Relaxed structures from a DFT study of Mn on Te's site in TeO2 (P41212)

They can include metastable forms and reference structures, such as a clean host or a free molecule. Learned potentials proposed many of the starting structures, and made any amorphous part.

A periodic cell (MnO64Te31, charge -2, atomic moments summing to 4.7 μB), relaxed in r2SCAN with forces of up to 0.11 eV/Å left:
96
Lattice="0 9.6885 -7.7035 9.6885 0 -7.7035 -9.6885 0 -7.7035" pbc="T T T"
O -1.287 9.02 -20.735
O 1.1 7.913 -19.784
Te -0.141 9.528 -19.329
O -1.736 5.958 -18.727
O -0.733 8.414 -17.896
O 4.101 8.394 -17.883
Te -2.267 7.125 -17.337
Te 2.524 7.074 -17.336
O -3.566 5.497 -16.803
O 1.261 5.463 -16.783
O -1.143 6.617 -15.922
O 3.671 6.58 -15.921
Te 0.125 4.937 -15.373
Te -4.703 4.985 -15.407
O 1.6 3.595 -14.86
O -3.092 3.685 -14.881
O -8.123 8.417 -14.933
O -3.071 8.542 -14.893
O 1.714 8.498 -14.874
O 6.565 8.511 -14.917
O -4.19 6.12 -14.01
O 0.667 6.074 -13.967
O 5.53 6.103 -14.014
O 0.664 1.249 -13.711
Te -2.547 2.526 -13.499
Te -7.491 7.383 -13.539
Te -2.564 7.42 -13.475
Te 2.266 7.381 -13.46
Te 7.122 7.4 -13.495
Te 2.121 2.423 -13.444
O -1.216 4.112 -12.958
O 3.594 4.259 -13.009
O -6.186 9.013 -13.005
O 3.598 8.985 -13
O -6.125 4.112 -12.943
O -1.277 8.956 -12.916
O -3.665 3.081 -12.087
O 5.951 3.062 -12.077
O 6.005 7.91 -12.071
O -3.733 7.952 -12.087
O 1.173 7.926 -12.033
O 1.23 3.187 -11.93
Te 4.67 4.712 -11.582
Te -5.051 9.524 -11.589
Te 4.695 9.562 -11.577
Te -4.977 4.671 -11.529
Te -0.127 4.696 -11.533
Te -0.161 9.548 -11.484
O -6.5 1.232 -11.18
O -1.761 1.176 -11.079
O 3.035 1.14 -11.048
O -6.625 5.954 -11.034
O -1.777 6.008 -11.039
O 3.082 6.026 -11.024
O 4.111 3.567 -10.166
O 4.112 8.476 -10.151
O 9.013 3.506 -10.103
O -5.43 3.597 -10.1
O -0.704 3.6 -10.109
O -0.669 8.404 -10.077
Te -7.263 2.122 -9.665
Te 7.383 2.198 -9.569
Te -2.307 2.266 -9.649
Te 2.547 2.289 -9.635
Te -2.288 7.123 -9.613
Te 2.527 7.143 -9.61
O 6.025 0.613 -9.176
O 1.258 0.644 -9.104
O -3.61 0.665 -9.142
O -3.583 5.528 -9.095
O 1.25 5.514 -9.08
O -6.088 1.601 -8.251
O 8.42 1.567 -8.177
O -1.187 1.715 -8.236
O 3.681 1.733 -8.229
O -1.176 6.565 -8.192
O 3.688 6.598 -8.23
Te -4.75 0.124 -7.738
Te 0.124 0.123 -7.704
Te 4.949 0.11 -7.717
Mn -9.476 0.212 -7.703
Te 0.111 4.948 -7.69
Te -4.726 4.962 -7.704
O -3.109 3.668 -7.189
O 1.732 3.679 -7.178
O 5.514 1.248 -6.325
O -4.224 1.257 -6.327
O 0.645 1.254 -6.302
O 0.614 6.023 -6.229
Te -2.615 2.523 -5.774
Te 2.288 2.547 -5.771
O -1.298 4.101 -5.225
O 1.138 3.033 -4.359
Te -0.165 4.637 -3.818
O -1.775 1.101 -3.325
O 1.252 0.664 -1.693

A periodic cell (MnO64Te31, atomic moments summing to 2.8 μB), relaxed in r2SCAN:
96
Lattice="0 9.6885 -7.7035 9.6885 0 -7.7035 -9.6885 0 -7.7035" pbc="T T T"
O -1.302 9.053 -20.72
O 1.083 7.939 -19.771
Te -0.184 9.557 -19.292
Te 4.646 9.552 -19.3
O -1.736 5.965 -18.717
O -0.709 8.44 -17.862
O 4.138 8.423 -17.879
Te -2.278 7.114 -17.33
Te 2.56 7.12 -17.35
O -3.589 5.523 -16.816
O 1.264 5.521 -16.82
O -1.149 6.59 -15.911
O 3.687 6.593 -15.934
Te -4.707 4.981 -15.407
Te 0.149 4.989 -15.4
O -3.091 3.665 -14.907
O 1.77 3.709 -14.897
O -3.1 8.539 -14.903
O 1.743 8.526 -14.895
O 6.565 8.506 -14.922
O -8.293 8.552 -14.917
O 0.732 1.301 -14.004
O -4.165 6.098 -13.997
O 0.676 6.114 -13.987
O 5.529 6.113 -13.991
Te -7.552 7.475 -13.554
Te -2.572 2.555 -13.476
Te 2.313 2.595 -13.474
Te -2.575 7.411 -13.483
Te 2.285 7.402 -13.482
Te 7.132 7.419 -13.493
O -6.118 4.175 -12.98
O -1.273 4.17 -12.965
O 3.591 4.197 -12.962
O 3.569 9.017 -12.967
O -6.192 9.056 -13.012
O -1.251 8.98 -12.95
O -3.706 3.102 -12.08
O 1.166 3.116 -12.071
O 1.167 7.913 -12.055
O 6.003 7.937 -12.072
O -3.726 7.953 -12.097
O 5.993 3.081 -12.045
Te -4.993 4.722 -11.576
Te -0.151 4.706 -11.554
Te 4.705 9.538 -11.558
Te 4.721 4.697 -11.535
Te -0.132 9.506 -11.522
O -1.776 1.171 -11.056
O -6.608 5.996 -11.065
O -6.571 1.169 -11.039
O 3.074 1.169 -11.047
O -1.75 6.006 -11.039
O 3.103 5.986 -11.031
O 9.054 3.499 -10.097
O -5.493 3.594 -10.147
O -0.673 3.572 -10.142
O 4.173 3.573 -10.129
O -0.637 8.391 -10.091
O 4.168 8.418 -10.144
Te 7.476 2.137 -9.556
Te -7.092 2.314 -9.636
Te -2.287 2.287 -9.627
Te 2.555 2.281 -9.62
Te -2.269 7.133 -9.616
Te 2.554 7.118 -9.634
O 6.073 0.636 -9.142
O -8.382 0.731 -9.104
O -3.573 0.676 -9.123
O 1.262 0.679 -9.119
O -3.573 5.529 -9.118
O 1.247 5.53 -9.11
O 8.555 1.397 -8.194
O -1.162 1.744 -8.216
O 3.682 1.739 -8.211
O -5.976 1.774 -8.213
O -1.181 6.566 -8.189
O 3.665 6.598 -8.204
Te -4.7 0.15 -7.711
Te 0.143 0.144 -7.703
Te 4.973 0.118 -7.7
Mn -9.315 0.372 -7.704
Te -4.693 4.995 -7.704
Te 0.118 4.973 -7.707
O -3.097 3.686 -7.176
O 1.738 3.68 -7.197
O 5.531 1.246 -6.298
O -4.167 1.263 -6.289
O 0.679 1.261 -6.287
O 0.637 6.071 -6.264
Te -2.57 2.56 -5.76
Te 2.281 2.555 -5.787
O -1.268 4.141 -5.23
O 1.167 3.074 -4.36
Te -0.138 4.647 -3.811
O -1.75 1.086 -3.34

A periodic cell (MnO64Te31, charge +2, atomic moments summing to 1 μB), relaxed in r2SCAN:
96
Lattice="0 9.6885 -7.7035 9.6885 0 -7.7035 -9.6885 0 -7.7035" pbc="T T T"
O -1.405 9.071 -20.579
O 1.019 7.849 -19.707
Te 4.686 9.541 -19.213
Te -0.224 9.569 -19.221
O -1.722 5.962 -18.693
O -0.709 8.463 -17.777
O 4.153 8.464 -17.765
Te -2.286 7.107 -17.308
Te 2.489 7.264 -17.248
O 1.249 5.607 -16.866
O -3.59 5.509 -16.808
O 3.672 6.559 -16.009
O -5.973 6.587 -15.86
O -1.169 6.59 -15.876
Mn 0.195 0.591 -15.489
Te -4.722 4.975 -15.398
Te 0.174 5.043 -15.404
O -3.035 3.656 -14.92
O 1.848 3.811 -14.894
O -3.149 8.505 -14.886
O 1.802 8.52 -14.921
O 6.607 8.543 -14.912
O 0.769 1.336 -14.148
O 5.553 6.123 -14.039
O 0.676 6.162 -13.988
O -4.164 6.035 -13.935
Te -2.511 2.53 -13.531
Te 2.418 2.734 -13.462
Te -2.562 7.417 -13.461
Te 2.334 7.414 -13.478
Te 7.152 7.435 -13.49
O -1.256 4.138 -12.969
O -6.075 4.191 -12.96
Te -7.282 7.104 -12.963
O -1.24 8.994 -13.02
O 3.587 9.021 -12.963
O 3.635 4.232 -12.932
O -6.216 8.836 -12.812
O -3.663 3.068 -12.081
O 1.193 3.134 -12.102
O 1.205 7.94 -12.068
O 5.96 7.87 -12.076
O 5.991 3.064 -11.999
O -3.686 7.943 -12.039
Te -4.803 4.62 -11.659
Te -0.129 9.474 -11.568
Te 9.519 4.623 -11.509
Te -0.161 4.713 -11.544
Te 4.768 4.724 -11.474
Te 4.745 9.49 -11.545
O -6.717 6.256 -11.225
O 3.124 1.188 -11.053
O -1.796 5.921 -11.058
O -6.541 1.176 -11.039
O -1.73 1.189 -11.002
O 3.136 6.008 -11.014
O -5.488 3.651 -10.181
O -0.675 8.294 -10.23
O 9.013 3.463 -10.1
O -0.628 3.553 -10.13
O 4.194 3.599 -10.094
O 4.174 8.418 -10.113
Te 7.364 2.196 -9.673
Te -7.022 2.379 -9.69
Te -2.231 2.313 -9.568
Te 2.567 2.272 -9.607
Te -2.248 7.076 -9.617
Te 2.578 7.08 -9.578
O 6.049 0.647 -9.182
O -3.535 0.691 -9.072
O 1.272 0.672 -9.132
O -8.53 0.873 -9.127
O -3.561 5.455 -9.148
O 1.323 5.492 -9.092
O 8.395 1.434 -8.196
O 3.683 1.713 -8.202
O -5.984 1.778 -8.241
O -1.106 1.761 -8.166
O -1.162 6.454 -8.22
Te -4.697 0.15 -7.705
Te 0.16 0.14 -7.701
Te 5.001 0.12 -7.691
Te 0.2 4.95 -7.662
Te -4.661 4.966 -7.713
O 0.132 8.72 -7.604
O -3.116 3.639 -7.163
O 1.802 3.632 -7.193
O 0.725 1.231 -6.266
O 5.568 1.279 -6.311
O -4.238 1.24 -6.235
O 0.739 6.051 -6.236
Te 2.299 2.499 -5.776
Te -2.586 2.526 -5.737
O -1.301 4.097 -5.214
O 1.196 3.073 -4.359
O -1.792 1.08 -3.361

A periodic cell (MnO32Te15, charge +1, atomic moments summing to 1.9 μB), relaxed in r2SCAN with forces of up to 0.31 eV/Å left:
48
Lattice="-9.6885 0 0 0 -9.6885 0 -4.8443 -4.8443 7.7035" pbc="T T T"
Te -9.472 -4.683 0.048
O -9.561 -0.976 0.183
O -3.03 -6.1 0.444
O -7.829 -5.958 0.482
O -3.104 -1.145 0.489
O -8.888 -8.328 1.333
O -4.132 -8.44 1.432
O -4.045 -3.642 1.436
O -8.917 -3.565 1.465
Te -2.511 -7.169 1.899
Te -7.351 -7.082 1.921
Te -2.516 -2.207 1.937
O -6.073 -5.388 2.41
Te -7.262 -2.565 2.426
O -11.003 -5.528 2.49
O -6.189 -10.522 2.592
O -11.114 -10.262 2.591
O -3.746 -11.496 3.324
O -8.493 -6.561 3.329
O -3.705 -6.636 3.297
O -8.62 -11.484 3.416
Te -4.83 -5.077 3.794
Te -4.969 -9.88 3.918
Te -9.862 -9.757 3.881
Te -9.848 -4.978 3.875
O -6.709 -3.441 4.187
O -6.572 -8.59 4.386
O -11.397 -8.447 4.446
O -11.394 -3.615 4.355
O -5.539 -6.105 5.171
O -10.291 -10.867 5.338
O -10.342 -6.067 5.327
O -5.459 -10.98 5.375
Te -11.913 -12.173 5.78
Te -7.078 -7.432 5.789
Te -7.178 -12.157 5.863
Te -11.94 -7.389 5.892
O -8.407 -4.092 6.245
O -13.254 -4.023 6.245
O -13.229 -8.962 6.305
O -8.458 -8.963 6.259
O -6.057 -12.958 7.165
O -10.827 -12.785 7.2
O -6.009 -8.078 7.191
O -10.83 -7.893 7.324
Mn -14.289 -13.96 7.599
Te -9.498 -14.371 7.688
Te -9.537 -9.507 7.702

A periodic cell (MnO32Te15, charge +2, atomic moments summing to 1 μB), relaxed in r2SCAN with forces of up to 0.18 eV/Å left:
48
Lattice="-9.6885 0 0 0 -9.6885 0 -4.8443 -4.8443 7.7035" pbc="T T T"
Te -4.682 -9.551 0.018
Te -4.664 -4.665 0.001
O -3.067 -6.022 0.472
O -7.863 -5.928 0.496
O -8.659 -1.175 0.489
O -3.165 -1.175 0.476
O -8.927 -8.357 1.3
O -4.125 -8.436 1.423
O -4.106 -3.596 1.447
O -9.047 -3.618 1.474
Te -2.542 -7.115 1.908
Te -7.264 -6.97 1.936
Te -7.646 -2.168 1.878
Te -2.573 -2.249 1.921
O -6.199 -10.376 2.42
O -10.997 -10.272 2.428
O -6.021 -5.486 2.41
O -10.989 -5.502 2.464
O -3.703 -11.446 3.343
O -8.48 -6.557 3.306
O -3.684 -6.626 3.329
O -8.615 -11.425 3.397
Te -9.882 -9.722 3.821
Te -5.047 -9.89 3.852
Te -9.826 -4.981 3.852
Te -4.879 -5.039 3.884
O -6.581 -3.769 4.306
O -11.469 -8.526 4.375
O -6.601 -8.544 4.364
O -11.399 -3.633 4.396
O -10.346 -6.143 5.242
O -5.532 -11.042 5.285
O -10.33 -10.863 5.297
O -5.428 -6.151 5.279
Te -7.013 -12.488 5.825
Te -11.813 -12.108 5.768
Te -11.96 -7.384 5.796
Te -7.094 -7.416 5.786
O -8.461 -4.203 6.23
O -13.28 -8.969 6.282
O -8.44 -8.948 6.259
O -13.196 -4.087 6.4
O -6.017 -13.499 7.211
O -10.771 -12.706 7.208
O -6.019 -8.007 7.23
O -10.867 -7.911 7.232
Mn -14.139 -14.14 7.7
Te -14.397 -9.526 7.685

A periodic cell (MnO32Te15, charge +3), relaxed in HSE06 with forces of up to 0.14 eV/Å left:
48
Lattice="-9.6885 0 0 0 -9.6885 0 -4.8443 -4.8443 7.7035" pbc="T T T"
Te -4.666 -4.626 0.04
O -0.49 -0.732 0.031
Te -9.426 -4.556 0.072
O -3.077 -5.975 0.486
O -3.116 -1.125 0.542
O -7.828 -5.93 0.557
O -8.986 -8.55 1.208
O -4.111 -8.383 1.386
O -8.83 -3.324 1.388
O -4.111 -3.575 1.487
Te -2.513 -7.11 1.843
Te -7.242 -6.978 1.97
Te -2.561 -2.225 1.964
O -6.148 -10.591 2.495
O -10.993 -5.513 2.478
O -6.018 -5.494 2.477
Te -7.114 -2.669 2.464
O -10.954 -10.373 2.599
O -3.634 -6.681 3.318
O -8.511 -6.595 3.279
O -3.681 -11.421 3.392
O -8.336 -11.621 3.698
Te -5.024 -9.871 3.87
Te -9.879 -9.718 3.93
Te -4.75 -5.179 3.871
Te -9.855 -5.013 3.871
O -6.629 -8.584 4.316
O -6.564 -3.556 4.271
O -11.389 -3.657 4.407
O -11.35 -8.513 4.453
O -5.447 -6.24 5.185
O -5.6 -10.951 5.291
O -10.329 -6.125 5.286
O -10.296 -10.905 5.367
Te -7.295 -12.095 5.655
Te -11.8 -12.117 5.754
Te -7.084 -7.465 5.757
Te -11.911 -7.397 5.878
O -8.376 -4.085 6.228
O -13.205 -8.965 6.286
O -8.488 -8.944 6.257
O -13.426 -4.186 6.372
O -10.879 -12.826 7.2
O -6.021 -12.809 7.157
O -6.028 -8.103 7.161
O -10.84 -7.874 7.318
Mn -4.798 -13.856 7.549
Te -9.446 -14.361 7.679

A periodic cell (MnO32Te15, charge +2, net moment 1 μB), relaxed in HSE06 with forces of up to 0.23 eV/Å left:
48
Lattice="-9.6885 0 0 0 -9.6885 0 -4.8443 -4.8443 7.7035" pbc="T T T"
Te -4.648 -9.537 0.007
Te -4.684 -4.651 0.022
Te -9.479 -4.646 0.081
O -9.61 -0.919 0.075
O -3.047 -6.079 0.471
O -7.819 -5.917 0.521
O -3.13 -1.15 0.52
O -8.934 -8.366 1.195
O -4.133 -8.428 1.425
O -4.077 -3.627 1.458
O -8.943 -3.516 1.475
Te -2.53 -7.157 1.895
Te -7.276 -6.978 1.951
Te -2.552 -2.221 1.958
O -6.055 -5.45 2.443
O -11.024 -5.552 2.511
Te -7.269 -2.57 2.469
O -6.172 -10.57 2.616
O -11.055 -10.305 2.565
O -3.699 -6.662 3.319
O -8.508 -6.576 3.288
O -3.713 -11.479 3.373
O -8.584 -11.489 3.5
Te -4.801 -5.134 3.838
Te -9.892 -9.776 3.898
Te -9.88 -5.014 3.892
Te -5.001 -9.917 3.96
O -6.719 -3.477 4.202
O -6.576 -8.607 4.4
O -11.41 -3.671 4.416
O -11.415 -8.517 4.461
O -5.54 -6.133 5.178
O -10.337 -10.902 5.349
O -10.35 -6.138 5.306
O -5.52 -11.021 5.394
Te -11.868 -12.165 5.784
Te -7.218 -12.191 5.833
Te -7.094 -7.477 5.801
Te -11.939 -7.424 5.887
O -8.468 -4.095 6.234
O -13.259 -8.957 6.321
O -8.47 -8.973 6.271
O -13.405 -4.004 6.276
O -6.143 -13.085 7.139
O -10.882 -12.823 7.224
O -6.039 -8.085 7.218
O -10.84 -7.936 7.308
Mn -14.364 -13.936 7.591

A periodic cell (MnO32Te15, charge +1, net moment 2 μB), relaxed in HSE06:
48
Lattice="-9.6885 0 0 0 -9.6885 0 -4.8443 -4.8443 7.7035" pbc="T T T"
Te -4.685 -9.54 0.012
Te -4.66 -4.66 0
O -3.089 -6.025 0.491
O -7.884 -5.934 0.511
O -3.171 -1.175 0.484
O -8.551 -1.148 0.475
O -8.905 -8.374 1.312
O -4.118 -8.437 1.407
O -4.104 -3.591 1.425
O -9.047 -3.611 1.461
Te -2.562 -7.115 1.915
Te -7.287 -6.981 1.938
Te -7.65 -2.162 1.851
Te -2.586 -2.241 1.917
O -6.204 -10.38 2.431
O -11.006 -10.295 2.442
O -6.034 -5.475 2.427
O -10.972 -5.526 2.462
O -3.72 -11.441 3.318
O -8.483 -6.552 3.308
O -3.688 -6.613 3.324
O -8.618 -11.411 3.359
Te -9.883 -9.753 3.819
Te -5.061 -9.904 3.852
Te -9.839 -4.997 3.852
Te -4.912 -5.039 3.882
O -6.568 -3.771 4.346
O -6.596 -8.562 4.388
O -11.457 -8.529 4.379
O -11.391 -3.633 4.394
O -10.372 -6.125 5.244
O -5.536 -11.046 5.275
O -10.318 -10.872 5.278
O -5.451 -6.157 5.265
Te -11.819 -12.126 5.763
Te -11.96 -7.406 5.789
Te -7.084 -7.428 5.789
Te -7.006 -12.493 5.855
O -8.452 -4.203 6.245
O -13.281 -8.961 6.297
O -8.435 -8.947 6.279
O -13.21 -4.064 6.392
O -5.988 -13.387 7.231
O -10.774 -12.726 7.191
O -6.018 -8.014 7.221
O -10.869 -7.932 7.214
Mn -14.116 -14.119 7.7
Te -14.384 -9.53 7.691

A periodic cell (MnO32Te15, net moment 3 μB), relaxed in HSE06 with forces of up to 0.20 eV/Å left:
48
Lattice="-9.6885 0 0 0 -9.6885 0 -4.8443 -4.8443 7.7035" pbc="T T T"
Te -4.68 -9.539 0.001
Mn -9.283 -9.284 -0.001
Te -4.674 -4.675 0
O -7.934 -5.974 0.516
O -3.099 -6.03 0.498
O -3.144 -1.18 0.484
O -8.283 -1.112 0.49
O -8.944 -8.391 1.402
O -4.126 -8.443 1.409
O -9.029 -3.588 1.431
O -4.124 -3.594 1.416
Te -7.375 -7.065 1.931
Te -2.575 -7.124 1.927
Te -2.575 -2.251 1.914
Te -7.561 -2.17 1.858
O -10.993 -10.331 2.42
O -6.17 -10.338 2.435
O -6.075 -5.507 2.448
O -10.956 -5.53 2.452
O -8.592 -11.413 3.346
O -3.717 -11.433 3.305
O -8.504 -6.57 3.338
O -3.692 -6.607 3.329
Te -9.861 -9.819 3.817
Te -5.029 -9.872 3.853
Te -9.84 -4.995 3.852
Te -4.976 -5.016 3.887
O -6.588 -8.558 4.398
O -11.451 -8.533 4.374
O -11.413 -3.657 4.366
O -6.569 -3.745 4.356
O -5.496 -11.012 5.269
O -10.351 -10.916 5.258
O -10.375 -6.109 5.254
O -5.487 -6.144 5.287
Te -7.014 -12.404 5.846
Te -11.908 -12.218 5.774
Te -11.97 -7.418 5.778
Te -7.093 -7.418 5.79
O -13.285 -8.972 6.296
O -8.435 -8.967 6.29
O -8.43 -4.187 6.272
O -13.231 -4.099 6.303
O -5.954 -13.126 7.213
O -10.815 -12.776 7.189
O -6.022 -7.986 7.22
O -10.874 -7.944 7.205
Te -14.385 -9.524 7.702

A periodic cell (MnO32Te15, charge -1, net moment 4 μB), relaxed in HSE06 with forces of up to 0.21 eV/Å left:
48
Lattice="-9.6885 0 0 0 -9.6885 0 -4.8443 -4.8443 7.7035" pbc="T T T"
Te -4.687 -9.547 0.001
Mn -9.197 -9.196 0.001
Te -9.549 -4.687 0
Te -4.682 -4.682 0
O -3.096 -6.029 0.51
O -3.111 -1.152 0.507
O -8.132 -1.038 0.465
O -8.072 -6.075 0.563
O -4.157 -8.419 1.398
O -8.997 -3.56 1.39
O -4.13 -3.58 1.395
O -9.021 -8.422 1.667
Te -7.517 -2.145 1.839
Te -2.56 -7.142 1.921
Te -2.552 -2.238 1.926
Te -7.513 -7.182 1.989
O -6.144 -10.318 2.441
O -10.88 -5.574 2.422
O -6.096 -5.52 2.429
O -11.019 -10.355 2.483
O -8.572 -11.409 3.314
O -3.736 -11.439 3.296
O -3.649 -6.597 3.327
O -8.469 -6.541 3.473
Te -4.997 -5.008 3.84
Te -9.853 -9.842 3.865
Te -5.004 -9.848 3.853
Te -9.828 -4.984 3.853
O -11.387 -3.628 4.232
O -6.595 -8.583 4.409
O -11.443 -8.495 4.377
O -6.566 -3.728 4.391
O -5.51 -6.177 5.219
O -5.473 -10.99 5.263
O -10.365 -10.943 5.274
O -10.417 -6.039 5.282
Te -12.028 -12.358 5.714
Te -11.987 -7.404 5.782
Te -7.082 -7.396 5.777
Te -6.989 -12.363 5.865
O -13.269 -4.176 6.037
O -13.267 -8.999 6.305
O -8.426 -8.972 6.308
O -8.406 -4.153 6.314
O -10.923 -12.917 7.142
O -5.885 -12.978 7.241
O -5.998 -7.954 7.198
O -10.876 -7.941 7.194

A periodic cell (MnO32Te15, charge -2, net moment 5 μB), relaxed in HSE06 with forces of up to 0.20 eV/Å left:
48
Lattice="-9.6885 0 0 0 -9.6885 0 -4.8443 -4.8443 7.7035" pbc="T T T"
Mn -9.403 -9.403 0
Te -9.53 -4.732 0.012
Te -4.668 -4.668 0
O -3.094 -6.004 0.519
O -8.084 -1.241 0.479
O -3.077 -1.11 0.51
O -8.075 -6.07 0.55
O -4.176 -8.398 1.375
O -9 -3.649 1.446
O -4.105 -3.545 1.378
O -8.969 -8.407 1.687
Te -2.563 -7.141 1.917
Te -7.482 -2.268 1.87
Te -2.527 -2.21 1.92
Te -7.552 -7.221 1.976
O -6.143 -10.343 2.448
O -10.86 -5.597 2.417
O -6.053 -5.447 2.415
O -10.977 -10.341 2.478
O -8.572 -11.45 3.311
O -3.709 -11.423 3.297
O -3.64 -6.572 3.322
O -8.427 -6.505 3.494
Te -4.999 -4.944 3.84
Te -5.014 -9.858 3.852
Te -9.789 -9.843 3.865
Te -9.823 -4.979 3.852
O -11.349 -3.581 4.21
O -6.579 -8.553 4.407
O -11.416 -8.482 4.382
O -6.606 -3.726 4.393
O -5.499 -6.132 5.227
O -5.498 -10.986 5.256
O -10.293 -10.896 5.29
O -10.442 -6.014 5.288
Te -12.066 -12.395 5.728
Te -7.113 -12.325 5.834
Te -11.984 -7.406 5.788
Te -7.054 -7.371 5.785
O -13.25 -4.124 6.017
O -13.242 -9.02 6.33
O -8.388 -8.95 6.326
O -8.493 -4.155 6.259
O -10.914 -12.919 7.154
O -6.086 -12.928 7.225
O -10.847 -7.937 7.185
O -5.953 -7.921 7.194
Te -9.577 -14.375 7.692

A periodic cell (MnO32Te15, charge -3, net moment 2 μB), relaxed in HSE06 with forces of up to 0.14 eV/Å left:
48
Lattice="-9.6885 0 0 0 -9.6885 0 -4.8443 -4.8443 7.7035" pbc="T T T"
Te -9.619 -4.641 0.032
O -7.889 -0.932 0.187
O -3.08 -6.035 0.54
O -2.957 -1.108 0.578
O -8.18 -5.963 0.657
O -4.147 -3.524 1.32
O -4.136 -8.444 1.376
O -9.181 -3.467 1.412
O -9.045 -8.488 1.588
Te -7.627 -7.249 1.936
Te -2.545 -7.156 1.929
Te -7.699 -1.909 1.872
Te -2.51 -2.273 1.964
O -6.129 -10.237 2.432
O -6.149 -5.536 2.389
O -10.905 -5.568 2.469
O -10.918 -10.563 2.657
O -3.749 -11.434 3.282
O -3.673 -6.62 3.301
O -8.512 -6.643 3.476
Te -4.983 -9.823 3.839
Te -5.052 -4.987 3.755
O -8.512 -11.499 3.856
Te -9.828 -4.952 3.874
Te -9.767 -9.972 4.044
O -11.26 -3.565 4.27
O -6.602 -8.58 4.395
O -11.462 -8.438 4.35
O -6.561 -3.731 4.381
O -5.566 -6.178 5.135
O -5.477 -10.977 5.22
O -10.421 -5.989 5.312
O -10.486 -10.768 5.543
Te -7.106 -7.358 5.724
O -13.288 -4.383 5.732
Te -12.149 -12.53 5.829
Te -6.986 -12.343 5.848
Te -12.019 -7.385 5.758
O -8.419 -9.002 6.297
O -8.332 -4.223 6.321
O -13.299 -8.972 6.355
O -10.833 -13.069 7.092
O -5.771 -12.942 7.128
O -10.846 -7.962 7.117
O -6.026 -7.891 7.144
Mn -13.878 -13.983 7.523
Te -9.477 -14.462 7.703
Te -9.594 -9.499 7.665

A periodic cell (MnO32Te15, charge +2, net moment 1 μB), relaxed in DD-RSH-CAM with forces of up to 0.28 eV/Å left:
48
Lattice="-9.6885 0 0 0 -9.6885 0 -4.8443 -4.8443 7.7035" pbc="T T T"
Te -4.627 -4.66 0.008
Te -9.516 -4.634 0.077
O -8.529 -1.054 0.388
O -3.144 -1.151 0.514
O -8.059 -6.117 0.567
O -3.086 -6.051 0.574
O -4.124 -8.419 1.41
O -4.093 -3.615 1.435
O -9.061 -8.458 1.562
O -8.962 -3.7 1.569
Te -7.662 -7.175 2.002
Te -2.563 -7.144 1.953
Te -2.614 -2.206 1.952
Te -7.392 -2.415 2.398
O -11.15 -10.24 2.514
O -6.192 -5.838 2.468
O -11.066 -5.575 2.555
O -6.27 -10.473 2.651
O -8.772 -11.351 3.315
O -3.792 -11.433 3.31
O -3.734 -6.662 3.373
O -8.628 -6.62 3.449
Te -9.981 -9.746 3.836
Te -4.971 -5.255 3.76
Te -5.027 -9.875 3.909
Te -9.919 -4.997 3.889
O -6.858 -3.314 4.088
O -11.301 -3.516 4.261
O -6.527 -8.499 4.407
O -11.467 -8.412 4.438
O -5.532 -10.939 5.333
O -10.513 -10.821 5.295
O -10.519 -5.978 5.339
O -5.576 -6.039 5.293
Te -11.84 -12.206 5.715
Te -7.118 -12.178 5.846
Te -7.089 -7.474 5.848
Te -11.928 -7.426 5.929
O -13.208 -4.23 5.99
O -8.342 -4.09 6.299
O -8.296 -9.043 6.354
O -13.145 -8.988 6.456
O -5.906 -12.945 6.984
O -10.811 -12.82 7.108
O -10.683 -7.953 7.182
O -5.905 -7.947 7.199
Mn -14.263 -14.121 7.535
Te -9.45 -14.346 7.687

A periodic cell (MnO32Te15, net moment 3 μB), relaxed in DD-RSH-CAM with forces of up to 0.20 eV/Å left:
48
Lattice="-9.6885 0 0 0 -9.6885 0 -4.8443 -4.8443 7.7035" pbc="T T T"
Te -4.661 -9.522 0.003
Mn -9.268 -9.269 0
Te -4.663 -4.663 0
O -3.124 -5.986 0.547
O -3.15 -1.151 0.518
O -8.264 -1.06 0.536
O -7.938 -5.929 0.555
O -4.108 -8.411 1.372
O -8.977 -8.33 1.426
O -4.133 -3.559 1.381
O -9.034 -3.547 1.397
Te -2.589 -7.096 1.93
Te -7.4 -7.037 1.937
Te -7.573 -2.156 1.856
Te -2.613 -2.239 1.917
O -11.031 -10.355 2.453
O -6.202 -10.352 2.468
O -10.981 -5.533 2.479
O -6.103 -5.518 2.487
O -8.628 -11.397 3.298
O -3.754 -11.428 3.276
O -8.531 -6.553 3.313
O -3.712 -6.596 3.306
Te -9.892 -9.84 3.811
Te -5.058 -9.903 3.852
Te -9.862 -5.017 3.852
Te -4.997 -5.046 3.893
O -11.442 -8.554 4.396
O -6.582 -8.595 4.428
O -6.554 -3.781 4.406
O -11.396 -3.684 4.391
O -5.509 -11.044 5.237
O -10.362 -10.945 5.218
O -10.379 -6.135 5.225
O -5.511 -6.184 5.253
Te -7 -12.415 5.849
Te -11.882 -12.243 5.768
Te -7.084 -7.454 5.787
Te -11.939 -7.434 5.774
O -13.254 -8.953 6.331
O -8.402 -8.977 6.324
O -8.39 -4.19 6.308
O -13.171 -4.132 6.28
O -10.771 -12.781 7.149
O -5.901 -13.108 7.168
O -10.829 -7.967 7.156
O -5.993 -7.994 7.185
Te -14.365 -9.505 7.701
